Computed values

- diamond-cubic Ge, under an applied pressure of 4.5 GPa: PET-OMAD-S (machine-learned potential) longitudinal wave speed cL in a polycrystal 4.957 km s⁻¹, transverse wave speed cT in a polycrystalline solid 2.685 km s⁻¹, θD from elastic constants 321.1 K [observed: Ge (Fd-3m) at ambient pressure: longitudinal speed of sound = 5.41 km/s, transverse speed of sound = 3.18 km/s (298 K, quasi-isotropic); Ge (cubic, Fd-3m) at ambient pressure: Debye temperature = 366 K (300 K)]
- L12 LaSn3: PET-OMAD-S (machine-learned potential) longitudinal wave speed cL in a polycrystal 3.228 km s⁻¹, transverse wave speed cT in a polycrystalline solid 1.462 km s⁻¹, θD from elastic constants 164.4 K [observed: Debye temperature = 205 K (calorimetric, experimental value quoted from Bucher et al.)]
- zincblende BP, (001) in-plane biaxial strain of +3%: GGA-PBEsol longitudinal wave speed cL in a polycrystal 10.95 km s⁻¹, transverse wave speed cT in a polycrystalline solid 7.277 km s⁻¹, θD from elastic constants 1033 K [observed: unstrained BP (F-43m): Debye temperature = 985 K]
- ordered In0.75Ga0.25P [P-43m, cubic]: GGA-PBEsol longitudinal wave speed cL in a polycrystal 5.051 km s⁻¹, transverse wave speed cT in a polycrystalline solid 2.788 km s⁻¹, θD from elastic constants 320.8 K